rhombohedral CdPb$_4$SeTe$_4$ (space group R3m); rev-vdW-DF2; volume per atom: 33.2 Å^3/atom
trigonal HfS$_4$Sn (space group P3m1); DFT-PBE; computed band gap E$_g$: 1.16 eV
monoclinic Ga$_2$N$_3$Y (space group C2/c), lattice fixed to that of YSc$_2$N$_3$; HSEsol; computed lowest direct band-gap energy E$_{dir}$: 1.775 eV
Cr3Si-type Mo$_3$Si, ε$_{biax}$ = -3% in the (110) plane; DFT-PBE; theoretical density: 9.214 g cm⁻³; mean NN distance: 2.486 Å; min. Mo–1NN distance: 2.378 Å; maximum distance from Mo to its first-shell neighbors: 3.035 Å; perpendicular strain ε$_⊥$ along the (110) normal: 2.672 %; vs experiment: unstrained Mo3Si (A15, Pm-3n): density = 8.97 g/cm³ (X-ray)
cubic Ag$_6$Mo (space group Fm-3m), lattice fixed to that of MoHg$_6$; DFT-PBEsol; spin polarization around the Fermi energy: 1.85 %
Pb2ZrTiO6 (space group P4mm); DFT-r2SCAN (remark: doubtful); effective mass of electrons: 0.98 mₑ
rhombohedral C$_7$Nb$_3$Ta$_4$ (space group R3m), ε$_{biax}$ = +2% in the (0001) plane; r2SCAN+rVV10; electronic DOS in a window of about ±0.4 eV centered on the Fermi energy: 0.327 states/eV per atom; total energy per atom referenced to zero strain: 17.12 meV atom⁻¹; mean in-plane stress σ$_∥$ (positive = tensile): 11.97 GPa
Zr2VTiSe8, sheet; WC; computed band gap E$_g$: 0.00 eV
tetragonal O$_6$Pb$_2$SnTi (space group P4/mmm); DFT-PBEsol; computed lowest direct band-gap energy E$_{dir}$: 1.824 eV
orthorhombic MoSe$_8$W$_3$ (space group Pmm2), ε$_{biax}$ = -1.5% in the (010) plane; optB88-vdW; hole eff. mass (directional harmonic avg.): 1.014 mₑ
tetragonal CoFe$_2$Ni (space group P4/mmm), uniaxial strain ∥ [001]: +1%; DFT (LDA); electronic DOS in a window of about ±0.2 eV centered on the Fermi energy: 1.181 states/eV per atom; mean Fermi speed: 2.315 10⁵ m/s; spin polarization around the Fermi energy: -74.62 %; maximum atom-resolved spin moment: 2.589 μ_B; total energy per atom referenced to zero strain: 0.423 meV atom⁻¹; axial stress under uniaxial loading (tensile positive): 1.067 GPa
trigonal CuGaS$_2$ (space group P3m1), ε$_{biax}$ = -1.5% in the (0001) plane; DFT-PBE; perpendicular strain ε$_⊥$ along the (0001) normal: 0.860 %
orthorhombic MoNb$_2$S$_8$W (space group Pmm2), uniaxial [100] strain of +3%, laterally clamped; DFT (LDA) (remark: doubtful); electronic DOS in a window of about ±0.4 eV centered on the Fermi energy: 0.438 states/eV per atom
orthorhombic AsInPSb (space group Pmm2), lattice fixed to that of InGaPAs; r2SCAN+D3(BJ); electronic DOS in a window of about ±0.2 eV centered on the Fermi energy: 0.441 states/eV per atom; mean Fermi speed: 5.504 10⁵ m/s
orthorhombic CoFe$_3$Ni$_8$ (space group Pmmm); DFT-PBEsol; theoretical density: 9.097 g cm⁻³; mean NN distance: 2.451 Å; lattice parameter along the a axis: 3.474 Å; b: 3.513 Å; unit cell dimension c: 10.41 Å; mean Co-site bond distance (CN = 12): 2.459 Å
trigonal Al$_2$LuO$_6$Y (space group P-3m1); DFT-PBE; enthalpy of formation: -3.26 eV atom⁻¹
rhombohedral Co$_3$FeS$_8$ (space group R-3), ε$_{biax}$ = -1% in the (0001) plane; DFT (LDA); total magnetic moment per atom: 0.21 μB per atom
orthorhombic As$_2$Br$_2$Na$_3$P (space group Fmm2); DFT-PBEsol (remark: doubtful); hole eff. mass (directional harmonic avg.): 0.607 mₑ
tetragonal NNbTa (space group P4/nmm); DFT-PBE; electronic DOS in a window of about ±0.2 eV centered on the Fermi energy: 0.573 states/eV per atom
Cu2FeSnSe4 (space group I-42m); SevenNet-l3i5 (machine-learned potential); enthalpy of formation: -0.27 eV atom⁻¹; vs experiment: formation enthalpy = -254 kJ/mol (298.15 K, calorimetry of direct synthesis from the elements)
tetragonal FeMnPt (space group I4mm); vdW-DF-cx; computed band gap E$_g$: 0.00 eV
orthorhombic PtSi (space group Pnma), ε$_{biax}$ = -2.25% in the (010) plane; revTPSS; electronic DOS in a window of about ±0.2 eV centered on the Fermi energy: 0.222 states/eV per atom
α-Co (space group P6$_3$/mmc), uniaxial strain ∥ [0001]: +1%; DFT-PBEsol; electronic DOS in a window of about ±0.2 eV centered on the Fermi energy: 0.861 states/eV per atom; mean Fermi speed: 3.750 10⁵ m/s; spin polarization around the Fermi energy: -62.84 %; maximum atom-resolved spin moment: 1.582 μ_B; total energy per atom referenced to zero strain: 1.260 meV atom⁻¹; axial stress under uniaxial loading (tensile positive): 3.945 GPa; vs experiment: unstrained Co (P63/mmc): ordered moment = 1.71 μB (powder, for Co)
ZrC (space group P63mc), -3% biaxial strain in the (0001) plane; DFT-PBEsol; hole eff. mass (directional harmonic avg.): 0.960 mₑ; total energy per atom referenced to zero strain: 15.02 meV atom⁻¹; mean in-plane stress σ$_∥$ (positive = tensile): -5.301 GPa